Simulation summary

HISS run on BaAu₂GaAl(100) (P4/nmm, no. 129), t_film = 9.2 Å finished: vacuum work function = 3.53 eV
r2SCAN+SOC run on ZrIr(001) (Cmcm, no. 63), t_film = 6.5 Å finished: vacuum work function = 4.25 eV
mBEEF run on Ga₆Al₂N₃As₅ (P1, no. 1), neutral arsenic self-interstitial (Asᵢ), 32-site supercell, all Δμ = 0 relative to the elemental phases (remark: doubtful: it includes the strain energy of another functional's geometry) finished: energy of formation = 2.30 eV
PET-OMAD-S+D3(BJ) (machine-learned potential) run on ordered In₀.₈₇₅Ga₀.₁₂₅Se₀.₆₂₅S₀.₃₇₅ (P3m1, no. 156) finished: bulk modulus = 37 GPa
DFT (PBEsol) run on Bi₃As₅Te₆ (Pm, no. 6) finished: computed bandgap energy = 0.00 eV
DFT (PBEsol) run on anatase TiO2 (I41/amd) finished: mean atomic volume = 11.3 Å^3/atom [expt.: volume = 11.17 Å³/atom (diffraction)]
r2SCAN meta-GGA run on Pd8Ge (I4/mmm), neutral Pd vacancy (next to 2 Ge and 10 Pd), 27-atom cell, Pd-rich finished: energy of formation = 0.78 eV
r2SCAN meta-GGA run on KTlCl₂ (R3̄m, no. 166), neutral chlorine self-interstitial (Clᵢ), 28-atom supercell finished: computed largest gap near E_F = 3.907 eV, computed E_gap (HOMO-LUMO) = 0.000 eV